Calculated properties

With HSE06@PBE, we obtain for In8Te3Se3S2 (P3m1) a calculated E_g of 0.6 eV.

With GGA-PBEsol, we obtain for orthorhombic BaCaSi4 (C222_1) (+2.25% biaxial strain in the (010) plane) a calculated E_g of 0.0 eV.

With r2SCAN0, we obtain for CdZn3S2Se2 (P3m1) (+2.4% uniaxial strain along [1-100], other dimensions held) a calculated E_g of 2.7 eV.

Calculations on rutile SnO2 (+2% biaxial strain in the (001) plane) with GW (G0W0 from PBE) yield a calculated E_g of 2.2 eV. As measured, unstrained SnO2 (P42/mnm) has a band gap of 3.5 eV (approximate).

With GGA-PBE, we obtain for rhombohedral Sr2NF (R-3m) a calculated E_g of 1.5 eV.

With r2SCANh, we obtain for monoclinic LiSb3O8 (P2_1/c) (at 6 GPa) a calculated E_g of 2.9 eV.

Calculations on cubic Cd3ZnTe4 (P-43m) with r²SCAN yield a calculated E_g of 1.1 eV.

Calculations on tetragonal PbTiO3 (P4mm) (+1.5% uniaxial strain along [110]) with B3LYP yield a calculated E_g of 3.6 eV.

Calculations on Cs4ZnCl6 (Im-3m) with PBE0@PBE yield a calculated E_g of 6.0 eV.

Calculations on monoclinic ZrCl4 (P2/c) (at 1.5 GPa) with HSE yield a calculated E_g of 4.6 eV.

With GGA-PBEsol, we obtain for MoVW2Se8 (P2/m) a calculated E_g of 0.0 eV.

Calculations on tetragonal TaP (I4_1md) (-1.6% uniaxial strain along [100]) with GGA-PBEsol yield a calculated E_g of 0.0 eV. Measurements on unstrained TaP (I41md) find a band gap of 0 eV (metallic, no gap).

Calculations on tetragonal Ba2SeS (P4/mmm) (+3.6% biaxial strain in the (001) plane) with GW (G0W0 from LDA) yield a calculated E_g of 3.2 eV.

With HSE, we obtain for tetragonal LaNbO4 (I4_1/a) (+1% biaxial strain in the (001) plane) a calculated E_g of 5.7 eV. Experiment gives unstrained LaNbO4 (monoclinic fergusonite, C2/c) a band gap of 4.35 eV (powder, UV-vis diffuse reflectance).

With HSE, we obtain for trigonal InGaN2 (P3m1) a calculated E_g of 1.3 eV. As measured, In0.5Ga0.5N (alloy, wurtzite, P63mc) has a band gap of 1.75 eV (film, 295 K, optical absorption).

With r²SCAN, we obtain for trigonal CdMn3Se4 (P3m1) (+1.6% biaxial strain in the (0001) plane) a calculated E_g of 0.9 eV.

Calculations on tetragonal CdSn3O4 (P4mm) with MS2 yield a calculated E_g of 0.3 eV.

Calculations on rhombohedral Au3TaSe3S (R3m) with PBE0@PBE yield a calculated E_g of 1.8 eV.

With GGA-PBE, we obtain for orthorhombic PbSi3C2Ge2 (Cmm2) (-2% uniaxial strain along [001]) a calculated E_g of 0.0 eV.

Calculations on hexagonal GeS (P6_3mc) with TPSS yield a calculated E_g of 1.0 eV. Measurements on GeS (orthorhombic distorted rocksalt, Pnma) find a band gap of 1.7 eV.

With RPBE, we obtain for wurtzite GaN (P6_3mc) a calculated E_g of 2.0 eV. Measurements on it find a band gap of 3.4 eV (2H).

With r2SCAN+D3(BJ), we obtain for GaB7N8 (Imm2) (at 1.5 GPa) a calculated E_g of 1.3 eV.

With GGA-PBEsol, we obtain for monoclinic Ga2Al4As3Sb3 (Cm) (-1.5% biaxial strain in the (100) plane) a calculated E_g of 0.3 eV.

With LDA (VWN), we obtain for O3-type NaCoO2 (at 5 GPa) a calculated E_g of 0.7 eV.